Computed values

At the optB86b-vdW level, K2Hg7 (P-3m1) shows a formation enthalpy of -0.23 eV/atom.
At the PBE+D3(BJ) level, a nanosheet of Sn3SSe5 (Cm) (2 layers thick) (remark: doubtful) shows a conduction-band effective mass of 0.32 m_e.
According to r2SCAN+SOC, the (0001) surface plane of lonsdaleite-type Sn (hydrogen-terminated film, 7.6 Å thick) has an IP of 4.50 eV.
At the GGA-PBE level, In3Ga3B2N8 (Cm) shows a ρ of 5.873 g cm⁻³, a mean NN distance of 1.816 Å, an a of 21.48 Å, a lattice constant b of 3.008 Å, a unit-cell parameter c of 6.106 Å and a β (conventional cell) of 99.73 °.
Experimentally, BN (cubic, F-43m) has an electron affinity of -0.3 eV. According to rev-vdW-DF2, a sheet of BN (Fmm2) (3 layers) has an E_vac − E_CBM of 2.09 eV.
At the MACE-MPA-0 (machine-learned potential) level, the (001) surface plane of ScGaO3 (Pnma) (film thickness 7.5 Å) shows a surface energy of 1.39 J m⁻².
According to PET-MAD-S 1.6 (machine-learned potential), the (010) surface plane of NbVO5 (Cm) (film thickness 3.7 Å) has a surface energy of 0.57 J m⁻².
According to PBE+D3(BJ), the (010) surface of Ga3PAsSb (Cm) (4.1 Å film) has an IP of 5.19 eV.
At the PBE0@PBE level, the (010) surface plane of ordered Sn0.5Si0.5O2 (Cmmm) (film thickness 15.9 Å) shows a calculated direct gap Eg,dir of 4.353 eV.
As measured, ZrAg (P4/nmm) has a volume of 19.85 Å³/atom (diffraction). According to MEAM (force field), B11 ZrAg (P4/nmm) has a V/N of 20.0 Å³/atom.
According to GGA-PBE, Ir2RhAl3 (P-3m1) has a largest normal-mode wavenumber at the simulation cell's Brillouin-zone center of 324.0 cm⁻¹, a direction-averaged Drude plasma frequency of 4.545 eV, an ab-plane unscreened plasma frequency of 4.551 eV, a c-axis unscreened plasma energy of 4.534 eV, a direction-averaged ρλ of 19.70 10⁻¹⁶ Ω m² and a basal-plane resistivity scaling figure of merit (ρ0λ) of 19.68 10⁻¹⁶ Ω m².
According to rev-vdW-DF2, SnCuO2 (Cm) has a DOS within ~0.2 eV of EF of 0.303 states/eV per atom.
At the PET-OMat-S+D3(BJ) (machine-learned potential) level, AlGa2As2Sb (P1) shows a B0 of 62 GPa.
At the r2SCAN+D3(BJ) level, sulfur-site arsenic (next to 3 Mo) in TiMoS2Se2 (P3m1) (As doping level: 25%) shows an a of 3.342 Å, a unit-cell parameter c of 12.37 Å, an average of the 3 shortest interatomic distances from the doping site of 2.513 Å and a ΔV_atom/V_atom of 0.838 %.
At the GGA-PBEsol level, scandium-site zirconium (site 3 of 3) in Sc5InN6 (P-3m1) (1 of 15 replaced) shows an a of 3.193 Å, a unit-cell parameter c of 15.56 Å, an average of the 6 shortest interatomic distances from the doping site of 2.235 Å and a ΔV_atom/V_atom of 0.208 %.
At the GGA-PBEsol level, InBPSb (P3m1) shows a calculated bandgap of 0.17 eV.